Calculated properties

| crystal | space group | case | theory | remark | result | experiment |
|---|---|---|---|---|---|---|
| TaVO5 | P2/m | on the lattice of TaNbO5 | HSE06 | - | computed minimum direct band gap 2.473 eV | - |
| NiCuF4 | Cmmm | - | WC | doubtful: it includes the strain energy of another functional's geometry | formation energy -1.59 eV per atom | - |
| Ba2ZrTiO6 | P4mm | - | PBE | doubtful: it includes the strain energy of another functional's geometry | formation energy -3.19 eV per atom | - |
| tetragonal BaO2 | - | - | PBEsol | without LO-TO splitting | highest optical phonon frequency at Γ 915 cm^-1 | highest zone-centre phonon 843 cm⁻¹ (powder, Raman) |
| MnCaSb2 | I4/mmm | - | LDA | not the ground state | density of states N(E) averaged over approximately EF ± 0.2 eV 0.706 states/eV per atom; spin polarization ratio near the Fermi energy -9.40 %; largest atomic spin magnetic moment 3.231 Bohr magnetons | - |
| NbZrS2Te2 | P-6m2 | - | r2SCAN+rVV10 | - | V/N 24.1 Å³ per atom | - |
| SnGe5Si2 | R3m | at 3 GPa | PBE | - | a-axis length 4.039 Å; lattice parameter c 39.61 Å; ρ 4.790 g/cm³; mean nearest-neighbor separation 2.434 Å; minimum first-shell distance around Ge 2.448 Å; longest center-to-vertex distance in the Ge coordination polyhedron 2.635 Å | - |
| NbTaTiC3 | P-3m1 | at 4 GPa | PBEsol | - | relative change in volume ΔV/V0 -1.261 % | - |
| MoTiGeSi3 | C2 | -1.5% biaxial strain in the (001) plane | PBEsol | - | a-axis length 4.638 Å; lattice parameter b 8.165 Å; lattice parameter c 4.898 Å; ρ 6.105 g/cm³; mean nearest-neighbor separation 2.528 Å; minimum first-shell distance around Ge 2.520 Å | - |
| TlCu2Se2O10 | C2/m | +1.5% biaxial strain in the (001) plane | SevenNet-0 (machine-learned potential) | doubtful: it relaxed to a cell whose proportions differ from the given one's by over 8% | ΔE vs. the undeformed cell 0.778 meV per atom; ⟨σ∥⟩ (tension positive) 0.489 GPa | - |
| α-AlLi3H6 | - | - | PBEsol | - | static relative permittivity 9.2 | - |
| NbZrCN | R3m | - | PBE | doubtful: it includes the strain energy of another functional's geometry | formation energy -1.12 eV per atom | - |
| AgNiCo10 | P3m1 | - | WC | - | density of states N(E) averaged over approximately EF ± 0.4 eV 0.958 states/eV per atom; spin polarization ratio near the Fermi energy -59.88 %; largest atomic spin magnetic moment 1.753 Bohr magnetons | - |
| ZnMgO2 | Cm | +3% uniaxial strain along [001] | PW91 | doubtful: it includes the strain energy of another functional's geometry | ΔE vs. the undeformed cell 3.874 meV per atom | - |
| hexagonal Y2O2S | P-3m1 | - | PBEsol | - | ρ 5.016 g/cm³; mean nearest-neighbor separation 2.367 Å; a-axis length 3.761 Å; lattice parameter c 6.535 Å; ⟨dNN⟩ (Y site, 4-fold coordination) 2.253 Å | density 4.86 g/cm³, a = 3.79, c = 6.596 Å |
| ZnMg2O3 | P-3m1 | -1.2% biaxial strain in the (0001) plane | LDA | - | softest optical mode frequency at q = 0 (negative if unstable) 148.4 cm^-1; mean electronic dielectric constant ε∞ 3.594; isotropically averaged refractive index n(λ → ∞) 1.896; ne − no -0.011 | - |
| Mo2TaCN2 | Cm | -1.6% biaxial strain in the (100) plane | PBEsol | - | V/N 10.0 Å³ per atom | - |
| WSSe | Cm | -0.8% biaxial strain in the (100) plane | LDA | doubtful | me* 0.45 m_0 | - |
| antiperovskite RhFe3N | Pm-3m | +0.5% biaxial strain in the (001) plane | PBE | - | V/N 11.5 Å³ per atom | - |
| NiSi | Pmmn | -1.2% uniaxial strain along [010] | PBEsol | - | density of states N(E) averaged over approximately EF ± 0.2 eV 0.276 states/eV per atom; mean Fermi speed 5.766 10⁵ m/s; ΔE vs. the undeformed cell 0.185 meV per atom; axial stress under uniaxial loading (tensile positive) -0.628 GPa | - |
| Al5WTi2 | Pmm2 | +1% biaxial strain in the (001) plane | PBEsol | - | longest center-to-vertex distance in the Al coordination polyhedron 2.945 Å; out-of-plane strain ε⊥ for the (001) orientation -1.040 % | - |
| Nb2CN | P4/nmm | +3% uniaxial strain along [001] | PET-MAD-S 1.6 (machine-learned potential) | - | ΔE vs. the undeformed cell 13.06 meV per atom; axial stress under uniaxial loading (tensile positive) 11.76 GPa | - |
| Sr2HfTiO6 | Amm2 | -2.4% uniaxial strain along [100] | r2SCAN | - | longest center-to-vertex distance in the Sr coordination polyhedron 3.136 Å; average lateral strain 0.746 % | - |
| MoWGe2Si2 | P4mm | - | PBE | - | V/N 14.5 Å³ per atom | - |
| Hg2ZnSTe2 | P3m1 | - | MACE-MPA-0 (machine-learned potential) | - | bulk modulus 39 GPa | - |
| NbLi3S4 | P-43m | - | PBE | - | V/N 27.8 Å³ per atom | - |
| CoCu3 | Pmm2 | - | PBEsol | - | density of states N(E) averaged over approximately EF ± 0.2 eV 0.838 states/eV per atom; spin polarization ratio near the Fermi energy -55.10 %; GH 65.82 GPa; isotropic Young's modulus in the Voigt–Reuss–Hill (VRH) scheme 175.9 GPa; largest atomic spin magnetic moment 1.413 Bohr magnetons; Drude plasma energy ħω_p averaged over directions 5.978 eV | - |
| NbTiSiGe | Pmmm | - | PBEsol | - | formation energy -0.42 eV per atom | - |
| Ti3HfSe6S2 | - | atomically thin sheet | WC | - | computed energy gap 0.00 eV | - |
| Rb5PI2 | P4/mmm | - | PET-MAD-S 1.6 (machine-learned potential) | doubtful: it relaxed to a cell whose proportions differ from the given one's by over 8%; without LO-TO splitting | highest optical phonon frequency at Γ 129 cm^-1 | - |
| β-Si3N4 | - | at 7.5 GPa | LDA | - | mean electronic dielectric constant ε∞ 4.242 | Si3N4 (P63/m) at ambient pressure: electronic permittivity 4 |
| WMoP2Br2 | P-6m2 | - | PBE | - | density of states N(E) averaged over approximately EF ± 0.2 eV 0.987 states/eV per atom | - |